Calculated properties

DFT-r2SCAN run on Ga₂NiCa₂ (No. 12) finished: shear modulus = 19.4 GPa, Young's modulus = 51.8 GPa, Poisson ratio = 0.33, density = 4.25 g/cm³, hydrostatic bulk modulus = 50.2 GPa, universal anisotropy index = 2.5
r²SCAN+rVV10 run on C₇H₄N₃OTl (No. 2) finished: shear modulus = 5.8 GPa, Young's modulus = 15.6 GPa, Poisson ratio = 0.34, density = 3.13 g/cm³, hydrostatic bulk modulus = 15.2 GPa, universal anisotropy index = 4.6
r²SCAN+rVV10 run on C₅H₈O₅Zn (No. 14) finished: shear modulus = 12.6 GPa, Young's modulus = 32.6 GPa, Poisson ratio = 0.29, density = 2.14 g/cm³, hydrostatic bulk modulus = 23.0 GPa, universal anisotropy index = 3.0
DFT-r2SCAN run on SrPF (Cmcm) finished: shear modulus = 34.5 GPa, Young's modulus = 86.9 GPa, Poisson ratio = 0.26, density = 3.97 g/cm³, hydrostatic bulk modulus = 60.1 GPa, universal anisotropy index = 0.20
r²SCAN+rVV10 run on C8H12N2O2 (P21/c) finished: shear modulus = 6.4 GPa, Young's modulus = 16.6 GPa, Poisson ratio = 0.31, density = 1.45 g/cm³, hydrostatic bulk modulus = 13.4 GPa, universal anisotropy index = 3.9
DFT-r2SCAN run on TiNa₂F₆ (No. 150) finished: shear modulus = 14.0 GPa, Young's modulus = 37.2 GPa, Poisson ratio = 0.32, density = 2.80 g/cm³, hydrostatic bulk modulus = 34.5 GPa, universal anisotropy index = 0.43 [expt.: TiNa2F6 (hexagonal, P-3m1): density = 2.78 g/cm³]
r²SCAN+U run on hübnerite (WMnO₄) finished: shear modulus = 54.6 GPa, Young's modulus = 145 GPa, Poisson ratio = 0.33, density = 7.22 g/cm³, hydrostatic bulk modulus = 137 GPa, universal anisotropy index = 0.83 [expt.: density = 7.228 g/cm³ (wolframite, 298 K, X-ray diffraction), bulk modulus = 131 GPa (single crystal, high-pressure single-crystal diffraction of Macavei and Schulz)]
DFT-r2SCAN run on Sn₂AuIr (No. 164) finished: shear modulus = 40.5 GPa, Young's modulus = 110 GPa, Poisson ratio = 0.35, density = 12.4 g/cm³, hydrostatic bulk modulus = 122 GPa, universal anisotropy index = 1.3
DFT-r2SCAN run on Hf₃N (No. 182) finished: shear modulus = 85.4 GPa, Young's modulus = 218 GPa, Poisson ratio = 0.28, density = 13.1 g/cm³, hydrostatic bulk modulus = 163 GPa, universal anisotropy index = 0.07
DFT-r2SCAN run on ScYAs (No. 139) finished: shear modulus = 53.0 GPa, Young's modulus = 130 GPa, Poisson ratio = 0.23, density = 5.16 g/cm³, hydrostatic bulk modulus = 80.0 GPa, universal anisotropy index = 0.13
r²SCAN+U run on Sr2YMoO6 (P21/c) finished: shear modulus = 69.2 GPa, Young's modulus = 179 GPa, Poisson ratio = 0.29, density = 5.44 g/cm³, hydrostatic bulk modulus = 144 GPa, universal anisotropy index = 0.21
DFT-r2SCAN run on RuFe₃Nb₂ (No. 194) finished: shear modulus = 68.9 GPa, Young's modulus = 184 GPa, Poisson ratio = 0.34, density = 8.90 g/cm³, hydrostatic bulk modulus = 188 GPa, universal anisotropy index = 0.21
DFT-r2SCAN run on NbTi₂Sc₃N₆ (No. 12) finished: shear modulus = 184 GPa, Young's modulus = 446 GPa, Poisson ratio = 0.21, density = 5.37 g/cm³, hydrostatic bulk modulus = 259 GPa, universal anisotropy index = 0.05
DFT-r2SCAN run on Al₄Cu₂LaSi (No. 129) finished: shear modulus = 72.6 GPa, Young's modulus = 175 GPa, Poisson ratio = 0.21, density = 4.78 g/cm³, hydrostatic bulk modulus = 99.3 GPa, universal anisotropy index = 0.08
DFT-r2SCAN run on W₂B₃ (No. 44) finished: shear modulus = 241 GPa, Young's modulus = 586 GPa, Poisson ratio = 0.21, density = 13.7 g/cm³, hydrostatic bulk modulus = 342 GPa, universal anisotropy index = 0.06
DFT-r2SCAN run on ScHfIrCu (F-43m) finished: shear modulus = 54.3 GPa, Young's modulus = 146 GPa, Poisson ratio = 0.35, density = 11.7 g/cm³, hydrostatic bulk modulus = 158 GPa, universal anisotropy index = 0.48